First-principles data

At the DFT-PBEsol level, monoclinic calcium magnesium selenide (CaMg5Se6) (C2/m, #12) (+0.8% isotropic strain within the (100) plane) shows a hole mass (harmonic mean over directions) of 0.375 m_e, an energy relative to the unstrained cell of 1.010 meV/atom and a mean in-plane stress, positive in tension of 0.982 GPa.

At the DFT-PBEsol level, Ta4AlW5 (P4/mmm) (+1.2% biaxial strain in the (100) plane) shows a volume of 16.5 Å³/atom.

According to MS2, cubic Pd3In7 intermetallic (Im-3m, #229) (remark: doubtful: it includes the strain energy of another functional's geometry) has a formation energy of -0.43 eV/atom. Measurements on Pd3In7 (Im-3m) find a formation enthalpy of -430 kJ/mol (at 300 K, by direct drop calorimetry).

According to r2SCAN+rVV10, cubic Ir7Hg intermetallic (Fm-3m, #225) (fixed Ir7In cell) has a theoretical band gap of 0.00 eV.

According to DFT-PBEsol, orthorhombic ordered Hg0.5Zn0.5Se0.5Te0.5 (Pmn21, #31) has a volume of 28.0 Å³/atom.

According to vdW-DF3-opt2, TlMgSbBr6 (P312) has a volume of 33.9 Å³/atom.

According to DFT-PBEsol, tetragonal barium cadmium bismuth fluoride (BaCdBiF) (P4/nmm, #129) (remark: doubtful: the gap is so narrow that the bands may be inverted) has a mean electron effective mass of 0.16 m_e.

At the hybrid DFT (HSE06) level, cubic molybdenum (Im-3m, #229) (-2.25% isotropic strain within the (111) plane) shows a theoretical band gap of 0.00 eV. As measured, unstrained Mo (Im-3m) has a band gap of 0 eV (a metal, no gap).